InTe in #194 was studied in HSE06, where its calculated band gap equals 1.03 eV. Measurements on InTe (P63/mmc) find a band gap of 1.8 eV (film, 2 layers, scanning tunnelling spectroscopy).
Within r2SCAN, Zn2STe in P3m1 is found to have a calculated band gap of 0.75 eV. In the lab, ZnS0.5Te0.5 (alloy) shows a band gap of 2.36 eV.
berndtite (SnS₂) in #164 was studied in r2SCAN+D3(BJ), where its calculated band gap equals 1.54 eV. In the lab, it shows a band gap of 2.2 eV (CdI2 type, berndtite).
Within LDA, SrCdSnH₂ in #156 is found to have a calculated band gap of 0.00 eV.
HfSnO4 in P2/c was studied in HSE06@PBE, where its calculated band gap equals 4.93 eV.
Hg₅Se₄Te(1 0 0) surface in #119 (8.8 Å film) was studied in HSE06, where its calculated band gap equals 1.16 eV.
Within PBEsol, the (100) surface of WGeSi in C2/m (12.0 Å film) is found to have a calculated band gap of 0.00 eV.
HgZn₅Te₆(0 1 0) surface in #8 (19.5 Å film) was studied in HSE06@PBE, where its calculated band gap equals 1.88 eV.